Calculated properties

cubic Mg3Sb2As4 in P-43m | DFT-PBEsol | density of states within about 0.4 eV of the Fermi level: 0.265 states/eV per atom
Pb in Fm-3m | SCAN (remark: doubtful) | density of states within about 0.4 eV of the Fermi level: 0.489 states/eV per atom
orthorhombic FeCoPtNi in Pmmm | PW91 | density of states within about 0.4 eV of the Fermi level: 0.805 states/eV per atom | spin polarisation near the Fermi level: -37.81 % | largest spin moment on one atom: 2.878 μB
orthorhombic In2AlGaN2As2 in Pmm2, superlattice, 1/1 stacking | PBE+D3(BJ) | density of states within about 0.4 eV of the Fermi level: 0.243 states/eV per atom
fcc Co | PW91 | density of states within about 0.4 eV of the Fermi level: 1.146 states/eV per atom | spin polarisation near the Fermi level: -67.64 % | largest spin moment on one atom: 1.715 μB; vs measured: Co (cubic close-packed (fcc), nanocrystalline, Fm-3m): ordered moment 1.8 μB (film, 21.6 nm, for Co, 300 K, SQUID magnetometry)
monoclinic TaNb2C3 in Cm | DFT (r2SCAN) | density of states within about 0.4 eV of the Fermi level: 0.721 states/eV per atom
trigonal EuSrAu2As2 in P-3m1 | DFT-PBEsol | density of states within about 0.4 eV of the Fermi level: 0.851 states/eV per atom | spin polarisation near the Fermi level: 68.69 % | largest spin moment on one atom: 6.563 μB
1T-NiTe2 in P-3m1 | AM05 | density of states within about 0.4 eV of the Fermi level: 0.556 states/eV per atom
orthorhombic Ni2PtSi in Pmm2 | PW91 (remark: doubtful: the average over energy may be far from the value at the Fermi level itself, and can even change the other way) | density of states within about 0.4 eV of the Fermi level: 0.750 states/eV per atom
orthorhombic TaNbAsP in Pmm2, superlattice, 1/1 stacking | DFT-PBE | density of states within about 0.4 eV of the Fermi level: 0.245 states/eV per atom
orthorhombic ZrSnSe2S2 in Cmmm, superlattice, 1/1 stacking | DFT-PBE | density of states within about 0.4 eV of the Fermi level: 0.165 states/eV per atom
tetragonal BaSrNbTiO6 in P4mm, superlattice, 1/1 stacking | LDA (VWN) | density of states within about 0.4 eV of the Fermi level: 0.196 states/eV per atom
monoclinic Sc2TaVAl2As2 in Pm, superlattice, 1/1 stacking | SCAN | density of states within about 0.4 eV of the Fermi level: 0.399 states/eV per atom
tetragonal BaAl4 in I4/mmm | DFT-PBE | density of states within about 0.4 eV of the Fermi level: 0.284 states/eV per atom
TaHfVC2 in R3m | MS2 (remark: doubtful) | density of states within about 0.4 eV of the Fermi level: 0.370 states/eV per atom
rocksalt CdTe | DFT-PBEsol (remark: doubtful) | density of states within about 0.4 eV of the Fermi level: 0.378 states/eV per atom
Ni2Cu2AlIn in P3m1, 1 + 1 superlattice | DFT-PBEsol | density of states within about 0.4 eV of the Fermi level: 0.612 states/eV per atom
Cd4BiAsCl2 in P3m1, 1 + 1 superlattice | DFT-PBE | density of states within about 0.4 eV of the Fermi level: 0.191 states/eV per atom
rhombohedral CoNiSi4 in R-3m | DFT (LDA) | density of states within about 0.4 eV of the Fermi level: 0.188 states/eV per atom
orthorhombic Li2MgAg in Pmma, superlattice, 2/2 stacking | DFT-PBE | density of states within about 0.4 eV of the Fermi level: 0.358 states/eV per atom
trigonal MoAlN2 in P3m1 | DFT (LDA) | density of states within about 0.4 eV of the Fermi level: 0.604 states/eV per atom
trigonal Ga2AlInN2As2 in P3m1, superlattice, 2/2 stacking | DFT-PBEsol (remark: doubtful: differences from other cells or methods may come from unequal k-meshes, smearings or other settings) | density of states within about 0.4 eV of the Fermi level: 0.237 states/eV per atom
trigonal Cd2MnNiS4 in P3m1, superlattice, 2/2 stacking | DFT-PBE | density of states within about 0.4 eV of the Fermi level: 0.368 states/eV per atom | spin polarisation near the Fermi level: -20.72 % | largest spin moment on one atom: 4.179 μB
orthorhombic ZrTaW in Imma | DFT-PBE | density of states within about 0.4 eV of the Fermi level: 0.723 states/eV per atom